{"formula": "LaTiGe2 (001) surface", "sg": "Cmcm, #63", "case": "film thickness 4.1 Å", "xc": "r²SCAN", "E_vac − EF [eV]": 3.19}
{"formula": "W4Mo (100) surface", "sg": "C2/m, #12", "case": "film thickness 6.4 Å", "xc": "LDA", "E_vac − EF [eV]": 4.16}
{"formula": "Ti2MoAl", "sg": "Fm-3m", "case": "(110) surface, 4.4 Å film", "xc": "LDA", "E_vac − EF [eV]": 4.48}
{"formula": "AgAl (11-20) surface", "sg": "R-3m, #166", "case": "film thickness 10.4 Å", "xc": "LDA", "E_vac − EF [eV]": 4.51}
{"formula": "TiNbCN (11-20) surface", "sg": "R3m, #160", "case": "film thickness 4.6 Å", "xc": "GGA-PBEsol", "E_vac − EF [eV]": 3.85}
{"formula": "CuSe", "sg": "Pmmn, #59", "case": "2D slab, 4 layers thick", "xc": "PBE+D3", "E_vac − EF [eV]": 4.90}
{"formula": "β-Co (111) surface", "case": "film thickness 10.0 Å", "xc": "PW91", "E_vac − EF [eV]": 5.14, "experiment": "Co (fcc, Fm-3m): work function 5 eV"}
{"formula": "ScHfSi", "sg": "P63/mmc", "case": "(10-10) surface, 12.1 Å film", "xc": "GGA-PBE", "E_vac − EF [eV]": 3.40}
{"formula": "MnP-type NiSi", "sg": "Pnma", "case": "(100) surface, 10.4 Å film", "xc": "GGA-PBE", "E_vac − EF [eV]": 4.83, "experiment": "NiSi (Pnma): work function 4.84 eV"}
{"formula": "ZrTe2", "sg": "P-3m1, #164", "case": "2D slab, 2 layers thick", "xc": "LDA", "E_vac − EF [eV]": 5.17}
{"formula": "delafossite CuInO2", "sg": "R-3m", "case": "(10-10) surface, 3.8 Å film", "xc": "GGA-PBEsol", "E_vac − EF [eV]": 5.46}
{"formula": "AuCuSn2 (10-10) surface", "sg": "P-3m1, #164", "case": "film thickness 14.7 Å", "xc": "PBE+D3", "E_vac − EF [eV]": 4.23}
{"formula": "Pt3Se2Te4 (010) surface", "sg": "Cm, #8", "case": "film thickness 6.0 Å", "xc": "GGA-PBE", "E_vac − EF [eV]": 5.12}
{"formula": "orthorhombic PdSe2 (100) surface", "sg": "Pbca, #61", "case": "film thickness 6.3 Å", "xc": "GGA-PBEsol", "E_vac − EF [eV]": 5.26, "experiment": "PdSe2 (puckered pentagonal layered, Pbca): work function 4.88 eV (film, 20 layers, Kelvin probe force microscopy)"}
{"formula": "TiCrC2 (10-10) surface", "sg": "R-3m, #166", "case": "film thickness 3.4 Å", "xc": "GGA-PBEsol", "remark": "doubtful", "E_vac − EF [eV]": 3.96}
{"formula": "WSi3C4 (11-20) surface", "sg": "P3m1, #156", "case": "film thickness 4.7 Å", "xc": "r²SCAN+SOC", "E_vac − EF [eV]": 4.81}
{"formula": "LiAl3", "case": "(100) film, about 10 Å thick", "xc": "r²SCAN", "E_vac − EF [eV]": 4.11}
{"formula": "TiGeSi (110) surface", "sg": "F222, #22", "case": "film thickness 8.5 Å", "xc": "GGA-PBE", "E_vac − EF [eV]": 4.00}
{"formula": "ZrTi2N3 (010) surface", "sg": "Immm, #71", "case": "film thickness 8.8 Å", "xc": "GGA-PBE", "E_vac − EF [eV]": 2.60}
{"formula": "Na2MgSn", "sg": "P63/mmc", "case": "(10-10) surface, 13.0 Å film", "xc": "GGA-PBE", "E_vac − EF [eV]": 3.27}
{"formula": "CsCl-type BeNi (110) surface", "case": "film thickness 3.7 Å", "xc": "GGA-PBEsol", "remark": "doubtful", "E_vac − EF [eV]": 5.07}
{"formula": "RuFe (110) surface", "sg": "Pm-3m, #221", "case": "film thickness 4.2 Å", "xc": "GGA-PBE", "E_vac − EF [eV]": 4.75}
{"formula": "InGaTe2", "case": "In_Te× (next to 3 Ga) in a sheet, calculated in a cell of 36 atoms", "xc": "GGA-PBEsol", "remark": "doubtful", "E_vac − EF [eV]": 4.68}
{"formula": "Ti4HgPbC2 (11-20) surface", "sg": "P-6m2, #187", "case": "film thickness 7.8 Å", "xc": "r²SCAN", "E_vac − EF [eV]": 3.63}